Compound; Symmetry; Case; experiment; Theory; Remark; Result
rubidium cadmium lanthanum fluoride RbCdLaF₆; P312; -; -; r2SCAN meta-GGA; -; "density 3.940 g/cm³; mean distance to the nearest neighbour 2.323 Å; lattice constant a 6.244 Å; mean distance from the La site to its 6 nearest neighbours 2.337 Å"
spinel Ni₂GeO₄; -; +2% (001) biaxial strain; unstrained Ni2GeO4 (cubic, Fd-3m): ordered moment 2.2 μB (for Ni, 4.2 K); r²SCAN+rVV10; -; "largest spin moment on one atom 1.676 μB; energy relative to the unstrained cell 7.644 meV/atom; mean in-plane stress, positive in tension 6.050 GPa"
yttrium aluminum fluoride YAlF₆; Fm3̄m; -; -; r²SCAN+D3(BJ); -; computed smallest direct gap 8.188 eV
HfNi₂Cu intermetallic; I4̄m2; -; -; r2SCAN meta-GGA; doubtful; Drude plasma energy (along c) 3.573 eV
CsRbAuBi intermetallic; Ama2; -; -; r2SCAN meta-GGA; -; formation energy -0.53 eV per atom
CdAgBi; P63mc; on the lattice of SrAgBi; -; SevenNet-0 (machine-learned potential); -; lowest optical phonon at the zone centre (negative if imaginary) 15.07 cm⁻¹
WPtAu intermetallic; I4mm; fixed WPtNi cell; -; r2SCAN meta-GGA; -; resistivity at 300 K 8.5 μΩ cm
ordered Mg₀.₅Cd₀.₂₅Zn₀.₂₅S; I4̄2m; -; -; HSE06 hybrid DFT; -; lowest optical phonon at the zone centre (negative if imaginary) 81.46 cm⁻¹
vanadium oxide VO; P4/nmm; -; VO (Fm-3m): volume 8.57 Å³/atom (diffraction); DFT (PBEsol); -; volume 8.7 Å³ per atom
rutile SnO2; P42/mnm; -; -; r2SCAN meta-GGA; -; highest zone-centre vibration of the computed cell 763.7 cm⁻¹
mercury zinc selenide Hg₃Zn₄Se₇; R3; -; -; DFT-LDA; doubtful: the result may owe much to the strain of another method's geometry; computed band gap 0.00 eV
Zn₃Al intermetallic; P1̄; -; -; r2SCAN meta-GGA; -; density of states within about 0.4 eV of the Fermi level 0.270 states/eV per atom
chalcopyrite AgGaS2; I-42d; -1.2% uniaxial strain along [110]; unstrained AgGaS2 (I-42d): highest zone-centre phonon 368.3 cm⁻¹ (E(TO) mode); MACE-MPA-0 (machine-learned potential); without LO-TO splitting; highest zone-center phonon frequency 326 cm⁻¹
CsMgAuSeS; C2/m; -; -; DFT-LDA; doubtful: it includes the strain energy of another functional's geometry; formation energy -1.03 eV per atom
hexagonal CsVCl₃; P6₃/mmc; -; -; mBEEF; not the ground state; net magnetic moment 0.60 μB per atom
monoclinic Ba₂BiTaO₆; -; -; -; r²SCAN+D3(BJ); doubtful: it includes the strain energy of another functional's geometry; formation energy -2.82 eV per atom
Sc4As3S; Cmmm; +1% biaxial strain in the (001) plane; -; HISS; -; volume 19.9 Å³ per atom
ordered Cd₀.₆Hg₀.₄Te; R3m; -; -; DFT (PBEsol); -; "elastic constant C44 12.21 GPa; Poisson's ratio (Hill average) 0.348; longitudinal speed of sound in a polycrystal 3.008 km/s; transverse speed of sound in a polycrystal 1.451 km/s; elastic Debye temperature 149.5 K"
rock-salt NbC; -; -; -; r²SCAN+rVV10; -; density of states within about 0.4 eV of the Fermi level 0.349 states/eV per atom
HfRhPtPd; Pmmm; -; -; DFT (PBEsol); -; "Poisson's ratio (Hill average) 0.290; longitudinal speed of sound in a polycrystal 4.972 km/s; transverse speed of sound in a polycrystal 2.705 km/s; elastic Debye temperature 361.8 K"
barium calcium zinc telluride BaCaZnTe₃; Cmcm; -; -; vdW-DF-cx; doubtful: it includes the strain energy of another functional's geometry; formation energy -1.30 eV per atom
Cu₂HgGeSSe₃; Cm; -; -; r²SCAN+SOC; doubtful: the gap is so narrow that the bands may be crossed or inverted; computed smallest direct gap 0.037 eV
ordered PbS₀.₄Se₀.₄Te₀.₂; R3m; -; -; HISS; -; lowest optical phonon at the zone centre (negative if imaginary) -25.10 cm⁻¹
Hf₃SiO₈; I4̄2m; -; -; r²SCAN+D3(BJ); doubtful: it includes the strain energy of another functional's geometry; formation energy -3.61 eV per atom